Simulation summary

According to HSE06@PBE, Mg₃ZnO₄ (space group #215) (-1.5% (001) biaxial strain, out-of-plane dimension fixed) has a calculated bandgap of 4.44 eV. According to AM05, PbSnS₂ (space group #160) has a calculated bandgap of 0.76 eV. When PbSnS2 (Pnma) is measured, the optical gap is 1.05 eV. At the DFT-r2SCAN level, niggliite (PtSn) (under uniaxial strain of -1.5% in the [0001] direction) shows a calculated bandgap of 0.00 eV. Measurements on unstrained PtSn (B8_1, P63/mmc) find a band gap of 0 eV (a metal, no gap). According to DFT-PBEsol, ZrTiMo₂Si₄ (space group #25) (under uniaxial strain of +2% in the [001] direction) has a calculated bandgap of 0.00 eV. At the PBE0@PBE level, In4Ga4S3Se5 (space group P3m1) shows a calculated bandgap of 1.91 eV. According to DFT (LDA), W₂Ta₂STe₇ (space group #8) has a calculated bandgap of 0.00 eV. At the DFT (LDA) level, Bi₄P₃Cl₃ (space group #12) (biaxial ε∥ = -1.5%, (001) plane) shows a calculated bandgap of 0.00 eV. At the PBE0@PBE level, GaAlO3 (space group R3c) shows a calculated bandgap of 6.44 eV. Experiment gives GaAlO3 (alloy, R-3c) a band gap of 6.45 eV (film, XPS energy-loss onset). At the HSE06@PBE level, Sr₃HfZr₂O₉ (space group #123) shows a calculated bandgap of 5.29 eV. At the GW (G0W0@PBE) level, RuSe2 (space group Pnnm) shows a calculated bandgap of 0.67 eV. In experiments on RuSe2 (Pa-3), the band gap is 0.76 eV (single crystal, optical absorption). At the SCAN level, Mg₂BiSb₃O₁₂ (space group #35) shows a calculated bandgap of 1.01 eV. According to WC, AlF₃ (aluminum fluoride) (space group #221) (biaxial ε∥ = +2%, (001) plane) has a calculated bandgap of 7.00 eV. In the lab, unstrained AlF3 (R-3c) shows a band gap of 11.0 eV (approximate value).